DFT results

| compound | space group | case | method | result | observed |
|---|---|---|---|---|---|
| ThPS | Imma | - | DFT-r2SCAN | density 7.56 g cm⁻³; signed distance to the hull of all other phases (positive above) 27 meV/atom; atomization energy per atom 5.86 eV/atom; N(EF) 0.35 per eV per atom | - |
| CuMgGe | Pnma | - | r2SCAN+rVV10 | heat of formation -0.2 eV/atom | - |
| Bi2O3 | C2/m | - | DFT-r2SCAN | high-frequency dielectric constant 6.59; lowest optic-mode frequency ω_opt,min -110 cm-1; maximum phonon frequency ω_max at Γ (with NAC) 566 cm-1 | - |
| Cu2InAlTe4 | I-4 | - | DFT-HSE06 | magnetic moment per atom 0.0 Bohr magnetons per atom | - |
| Ni4Ge3P9 | R3 | - | DFT-r2SCAN | N(EF) 0.349 per eV per atom | - |
| β-tin-type InSb | I-4m2 | - | isotropic Eliashberg theory in PBEsol | Tc (isotropic Migdal–Eliashberg) 4.2 K | InSb (like A5): superconducting temperature = 4.8 K (metastable, quenched from 170 kbar into liquid N2) |
| BiPbPt2 | P-6m2 | - | r2SCAN with the coupling to phonons | γ (r2SCAN) 5.96 mJ/(mol K²) | - |
| purple plague (AuAl2) | - | - | DFT (LDA) | V/N 18 Å³/atom | volume = 18.00 Å³/atom (diffraction) |
| ZnAuLi2 | F-43m | - | DFT-r2SCAN | heat of formation -0.4 eV/atom | - |
| Cd4PI5 | Pmm2 | - | r2SCAN+rVV10 | magnetic moment per atom 0.0 Bohr magnetons per atom | - |
| NbPd2 | Immm | - | r2SCAN+rVV10 | spectrally averaged (700–1350 nm) volume-normalised absorption of a small nanosphere in water 4.5 μm² per μm³; spectrally averaged (400–700 nm) volume-normalised absorption of a small nanosphere in water 11.0 μm² per μm³ | - |
| cubic lanthanum dihydride | - | - | DFT-r2SCAN | intrinsic resistivity at 300 K 21 μΩ-cm | resistivity = 30 μΩ cm (295 K) |
| KAlH2F2 | P4/mmm | - | DFT-HSE06 | calculated bandgap 5.6 eV | - |
| CuLuSb2 | P4/nmm | - | DFT-r2SCAN | density 9.10 g cm⁻³; signed distance to the hull of all other phases (positive above) 37 meV/atom; atomization energy per atom 3.90 eV/atom; N(EF) 0.28 per eV per atom | - |
| BaCsI3 | Pnma | - | r2SCAN+rVV10 | calculated bandgap 4.0 eV | - |
| ThLaB2N2 | C2/m | - | DFT-r2SCAN | V/N 14 Å³/atom | - |
| Sr4CdZnP4 | Pmm2 | - | DFT-r2SCAN | V/N 26 Å³/atom | - |
| Ba4OBr3Cl3 | P6_3mc | - | r2SCAN, of the electrons alone, at long wavelengths | birefringence δ 0.004; n 1.782 | - |
| K2BrClF2 | C2/m | - | r2SCAN+rVV10 | magnetic moment per atom 0.0 Bohr magnetons per atom | - |
| InTlPd3S2 | R-3m | - | DFT-r2SCAN | density 8.48 g cm⁻³; signed distance to the hull of all other phases (positive above) 46 meV/atom; atomization energy per atom 3.73 eV/atom; N(EF) 0.30 per eV per atom | - |
| TaCuLi2O4 | C2/c | element: O | DFT-r2SCAN | average O 1s screening shift 1.55 eV | - |
| Ga3In6Ir2Cs | P6/mmm | - | DFT-r2SCAN | magnetic moment per atom 0.0 Bohr magnetons per atom | - |
| LaFrO2 | R3m | - | DFT-HSE06 | heat of formation -2.5 eV/atom | - |
| Ba2AsI | R-3m | - | r2SCAN+rVV10 | calculated EP at the smallest direct gap 0.40 eV | - |
| AgPtY2 | Fm-3m | - | DFT-PBEsol | density 9.26 g cm⁻³; N(EF) 0.67 per eV per atom | - |
| TaSiS | P4/nmm | - | DFT-r2SCAN | V/N 16 Å³/atom | - |
| TiHfLi4N4 | P2/m | - | DFT-r2SCAN | m*_DOS,e 1.17 mₑ; lightest principal electron mass 0.64 mₑ; largest principal value of the conduction-band effective mass tensor 2.82 mₑ; energy separation to the next conduction band at the CBM 0.28 eV; valence-band DOS effective mass 1.11 mₑ; mh* along the lightest direction 0.36 mₑ | - |
| Li3BrCl2 | P-3m1 | - | PBEsol, at 300 K with vibrations | PBEsol volume at room temperature including vibrational effects 18.31 Å³/atom | - |
| lithium selenide | Pnma | - | DFT-r2SCAN | R(58.4 nm) from TDDFT 2.8 %; R(30.4 nm) from TDDFT 0.08 %; TD-DFT optical penetration depth δp at λ = 58.4 nm 39.5 nm; TD-DFT optical penetration depth δp at λ = 30.4 nm 417.3 nm; attenuation length at λ = 30.4 nm normalized to its value at λ = 58.4 nm 10.6 | - |
| Al6Fe2NaSi3 | P6/mmm | - | DFT-PBE | calculated bandgap 0.0 eV | - |
| MoV3P4 | P-6m2 | - | phonons alone in PBEsol, at 300 K | electronic mean free path ℓ at room temperature 9.2 nm | - |
| InK2Sb2 | Pnma | temperature: 300, mass of: In, mass: 69.7 | Boltzmann equation in r2SCAN+rVV10, with In's mass set to 69.7 | share of κ_lat due to interband phonon tunnelling at room temperature (r2SCAN, Boltzmann equation, mass substitution on one element) 31 %; relative weight of four-phonon processes in the scattering of heat-conducting phonons at room temperature after changing the mass of one atomic species (r2SCAN Boltzmann transport) 13 %; phonon mean free path at 50% cumulative lattice thermal conductivity at room temperature (BTE, r2SCAN, one element's mass changed) 13.6 nm; BTE-calculated LTC along the a axis at room temperature using r2SCAN with one element assigned a different mass 0.36 W/m-K; κL along b at room temperature (r2SCAN, phonon BTE, modified mass for one element) 0.33 W/m-K; c-axis lattice thermal conductivity at room temperature from the Boltzmann transport equation in r2SCAN with the atomic mass of one element altered 0.31 W/m-K | - |